Calculated properties

PBE predicts that a film with its surfaces parallel to the (10-10) planes of PtTe<sub>2</sub> (≈10 Å thick, Te → S substitution at the outermost Te sites) has a work function φ of 5.7 eV.
SevenNet-0 (machine-learned potential) predicts that Y3InP3N (P4/mmm) has a volume of 21 Å^3/atom.
vdW-DF-cx gives a CoN(110) slab (F-43m) (9.0 Å thin film) an average DOS within approximately ±0.2 eV of the Fermi level of 0.613 states/eV per atom.
r2SCAN predicts that a PaSO(110) slab (F-43m) (10.5 Å thin film) has an avg. NN distance r<sub>NN</sub> of 2.314 Å, a vertical distance between the film's topmost and bottommost nuclei of 9.807 Å and a shortest interatomic distance d<sub>min</sub> of 2.106 Å.
PBE+D3(BJ) predicts that NbTa<sub>5</sub>O<sub>9</sub>Se<sub>3</sub> (P31m) has a theoretical E<sub>gap</sub> of 0.0 eV.
revPBE predicts that the (11-20) surface of CsRbI2 (R-3m) (10.8 Å film) (remark: doubtful: it includes the strain energy of another functional's geometry) has a γ<sub>surf</sub> of 0.2 J m⁻².
r²SCAN+D3(BJ) predicts that a zinc-blende InN(110) slab (10.6 Å thin film) has an electron affinity of 4.8 eV. Experimentally, InN (P63mc) has an electron affinity of 5.8 eV (approximate).
r2SCAN gives Nb<sub>2</sub>Si<sub>3</sub>C<sub>5</sub> (Cm) an average DOS within approximately ±0.4 eV of the Fermi level of 0.471 states/eV per atom.
rSCAN gives a GaP(110) slab (13.6 Å thin film) a valence band maximum below the vacuum level of 5.6 eV. Experiment gives it an ionisation energy of 5.95 eV ((110) face).
r2SCAN gives the (100) surface of costibite CoSbS (Pmn21) (7.2 Å film) a work function φ of 4.9 eV.
r²SCAN+rVV10 gives AlFeO<sub>3</sub> (R32) a maximum site-projected spin moment of 3.780 μ_B.
HSE06@PBE predicts that 3C-SiC (F-43m) has a theoretical largest energy gap near the Fermi level of 2.283 eV and a theoretical energy separation between the highest filled and lowest empty states of 2.283 eV. Measurements on it find a band gap of 2.36 eV (3C, approximate).
LDA gives a two-dimensional crystal of InSb<sub>3</sub>Te<sub>6</sub> (Pm) (1-layer slab) (remark: doubtful) a valence band maximum below the vacuum level of 4.9 eV.
PBEsol predicts that an ordered Sc<sub>0.8</sub>Al<sub>0.2</sub>N(010) slab (Immm) (8.9 Å thin film) has a theoretical E<sub>gap</sub> of 0.3 eV.
optB88-vdW gives a NbTi<sub>2</sub>CN<sub>2</sub>(10-10) slab (P-3m1) (7.9 Å thin film) an average DOS within approximately ±0.2 eV of the Fermi level of 0.400 states/eV per atom.
PBEsol predicts that the (11-20) surface of CdZnSSe (R3m) (6.0 Å film) has a valence band maximum below the vacuum level of 5.8 eV.
r2SCAN predicts that a GaIn<sub>2</sub>P<sub>2</sub>As(010) slab (Imm2) (12.3 Å thin film) has a valence band maximum below the vacuum level of 5.2 eV.
PBE gives a TiGeSi(110) slab (F222) (8.5 Å thin film) a work function φ of 4.0 eV.
PBEsol gives Al substituting for Fe in FeCo2NiB2 (Cm) (1 in 6) an a of 6.924 Å, a lattice constant b of 4.183 Å, a c-axis length of 4.946 Å, an average distance from the dopant site to its 15 nearest neighbors of 2.477 Å and a per-atom volume change ΔV/V<sub>0</sub> of 0.443 %.
PBEsol predicts that HfNb2CN2 (C2/m) has a theoretical E<sub>gap</sub> of 0.0 eV.
PBE+D3(BJ) gives ordered SnS<sub>1.25</sub>Se<sub>0.75</sub> (Pm) (remark: doubtful) a hole effective mass m<sub>h</sub>* harmonically averaged over directions of 0.442 mₑ.
PBEsol gives a TiAl3-type InPd<sub>3</sub>(100) slab (6.1 Å thin film) an avg. NN distance r<sub>NN</sub> of 2.731 Å, a vertical distance between the film's topmost and bottommost nuclei of 4.095 Å and a shortest interatomic distance d<sub>min</sub> of 2.712 Å.
PBEsol gives a neutral La-site vacancy in LaMg<sub>4</sub>Ba (F-43m) (supercell size: 24 atoms, reference: pure elements) an energy of formation of 1.3 eV.
PBE+D3(BJ) gives a two-dimensional crystal of Sb<sub>2</sub>Se<sub>3</sub> (Pnma) (2 monolayers) a hole effective mass m<sub>h</sub>* harmonically averaged over directions of 0.797 mₑ.
PBEsol predicts that ZnGaScO<sub>4</sub> (R3m) has an a of 3.273 Å and a c-axis length of 25.51 Å.
PET-OMat-S (machine-learned potential) gives a neutral Se-site vacancy (next to 3 Cd and 1 Zn) in ordered Cd<sub>0.5</sub>Zn<sub>0.5</sub>Se (R3m) (+2% equibiaxial strain in (0001) ∥ cubic {111}, supercell size: 28 atoms, pure elemental reservoirs) an energy of formation of 2.1 eV.
r2SCAN gives the (110) surface of FeCo2Ni3 (P4mm) (5.2 Å film) a magnetization M of 1.5 Bohr magnetons per atom.
r2SCAN gives AgInTe2 (I-42d) a polycrystalline shear modulus in the Voigt-Reuss-Hill approximation of 14.32 GPa, a VRH Young's modulus of 38.52 GPa, an elastic modulus C<sub>11</sub> of 53.16 GPa, an elastic modulus C<sub>12</sub> of 35.44 GPa, an elastic modulus C<sub>13</sub> of 35.78 GPa and an elastic modulus C<sub>33</sub> of 52.35 GPa.
HSE06@PBE gives a two-dimensional crystal of BiSbTe<sub>3</sub> (P2<sub>1</sub>/m) (2 monolayers) a valence band maximum below the vacuum level of 4.9 eV.
PBEsol predicts that Li substituting for Ni in NiO (Fm-3m) (25% Li) (remark: not the ground state; doubtful) has an a of 4.016 Å and a per-atom volume change ΔV/V<sub>0</sub> of -5.761 %.
PET-OMat-S (machine-learned potential) gives AlCuNi (P3m1) an incompressibility of 134 GPa.
LDA predicts that a neutral Cu-site vacancy in Al<sub>5</sub>Cu (P-3m1) (48-atom cell, Al-rich growth conditions) (remark: doubtful: it includes the strain energy of another functional's geometry) has an energy of formation of 0.6 eV.